Simulation summary

With r²SCAN+rVV10, we obtain for Br₇CuHg₃ in R3̄, No. 148 a heat of formation of -0.49 eV per atom.
Calculations on Al₂C₃Y₂ in R3̄m, No. 166 (start: HSE06) with GW (G0W0@HSE06) yield a theoretical VBM–CBM gap of 0.36 eV.
Calculations on the (112) surface of ScZr2Al in I4/mmm with r2SCAN yield a work function Φ of 3.96 eV.
When Be2O4Si (R-3) is measured, the band gap is 8.5 eV (single crystal, 300 K, estimate from VUV reflection and luminescence excitation spectra). With r2SCAN, we obtain for Be₂O₄Si in I4̄2d, No. 122 a theoretical VBM–CBM gap of 6.92 eV.
Calculations on CuInW2O8 in C2/c with HSE06 yield a net magnetic moment μ of 0.00 μ_B/atom.
Calculations on CsN₁₆Sc₁₆ in I4̄2m, No. 121 with r2SCAN yield a heat of formation of -2.07 eV per atom.
Calculations on ScNiC2 in P4/nmm with r2SCAN yield a heat of formation of -0.37 eV per atom.
With r²SCAN+rVV10, we obtain for O₃Si₂Te in P2₁, No. 4 a cell volume per atom of 18.4 Å^3/atom.
Calculations on NiPdTa₆ in Pm3̄, No. 200 with r2SCAN yield an incompressibility of 217 GPa.
Calculations on AuFeO₃ in Pnma, No. 62 with r²SCAN+U yield a net magnetic moment μ of 0.00 μ_B/atom.
Calculations on AlCuNi₂ in P3̄m1, No. 164 with r2SCAN yield an incompressibility of 185 GPa.
Calculations on Y6Pt7Ag in R-3 with MS2 yield a net magnetic moment μ of 0.00 μ_B/atom.